| crystal | space group | case | method | remark | result | measured |
|---|---|---|---|---|---|---|
| Ag3Sb | Pmmn | (100) surface, 9.6 Å film | PBE+D3(BJ) | doubtful: it includes the strain energy of another functional's geometry | E$_{surf}$ 0.97 J/m2 | - |
| orthorhombic GeO$_4$Ti | Cmmm | - | DFT (LDA) | doubtful: it includes the strain energy of another functional's geometry | E$_f$ -2.68 eV/atom | - |
| tetragonal SZn | I$\bar{4}$m2 | neutral S vacancy (VS), -1.2% biaxial strain in the (001) plane, 32-atom supercell | PBE0@PBE | - | computed largest gap near E$_F$ 3.394 eV; computed E$_{gap}$ (HOMO-LUMO) 3.394 eV | undoped SZn (zinc blende, F-43m): band gap 3.68 eV (direct, bulk) |
| trigonal ordered Sn$_{0.25}$Si$_{0.25}$Ge$_{0.5}$ | P3m1 | - | DFT (LDA) | - | DOS near E$_F$ (about ±0.4 eV) 0.073 states/eV per atom | - |
| orthorhombic P$_2$Zr | Pnma | (010) facet, slab thickness = 3.5 Å | RPBE | - | workfunction 4.16 eV | - |
| β-GaSe | P6$_3$/mmc | - | HSE06@PBE | - | computed E$_{gap}$ 1.60 eV | band gap 2.0 eV |
| TiAgAl2 | P4/mmm | (110) surface, 8.1 Å film | r²SCAN+D3(BJ)-ATM | - | DOS near E$_F$ (about ±0.2 eV) 0.617 states/eV per atom | - |
| monoclinic HfSi$_8$TaTi$_2$ | Pm | Ti-site Pb (PbTi) (site 2 of 2), substitution level 1/4 | DFT (r2SCAN) | - | DOS near E$_F$ (about ±0.4 eV) 0.317 states/eV per atom | - |